Within DFT-LDA, Cu substituting for Pd in PdNiAuAg (Cm) (25% Cu) is found to have a net spin moment of the cell of 0.487 μB and a largest spin moment on one atom of 0.134 μB.
Within DFT (r2SCAN), the neutral point defect H(i) in tetragonal GeO2 (24-atom cell, Ge-rich) is found to have a formation energy of 2.4 eV.
In experiments on bulk ScP (Fm-3m), the band gap is 1.1 eV. The (001) surface of rock-salt ScP (Fm-3m) (10.5 Å film) was studied in vdW-DF-cx, where its calculated band gap equals 0.0 eV.
A (110)-oriented surface of cubic AgPb (Pm-3m) (15.5 Å film) was studied in DFT (PBEsol), where its density of states within about 0.2 eV of the Fermi level equals 0.465 states/eV per atom.
The (11-20) surface of InGaBi2 (R-3m) (6.4 Å film) was studied in DFT (PBE), where its surface energy equals 0.3 J/m².
A (001) slab of SnO2 (about 8 Å thick) was studied in DFT (PBE), where its ionization potential equals 6.4 eV.
Within DFT (PBEsol), orthorhombic ZnAl2O4 (Cmcm) is found to have a mean electron effective mass of 0.33 electron masses.
cubic perovskite KBiO3 (Pm-3m) was studied in WC, where its highest zone-centre vibration of the computed cell equals 598.7 cm⁻¹.
Experiment gives TiOCl (Pmmn) a volume of 17.06 Å³/atom (diffraction). Within r2SCAN+D3(BJ), TiOCl (Pmmn) is found to have a volume of 16 Å³ per atom.
The neutral point defect V(Sr) in tetragonal SrF2 (I4/mmm) (under -2.25% of biaxial strain in the (001) plane, 24-atom cell) was studied in DFT (PBEsol), where its mean outward shift of the defect site's first shell of neighbours equals 0.129 Å and its largest shift of a host atom equals 0.130 Å.
tetragonal PtGa2 (I4/mmm) (under -0.8% of biaxial strain in the (001) plane) was studied in AM05, where its density of states within about 0.4 eV of the Fermi level equals 0.382 states/eV per atom.
Al4B2O (Cm) was studied in MACE-MPA-0 (machine-learned potential), where its volume equals 15 Å³ per atom.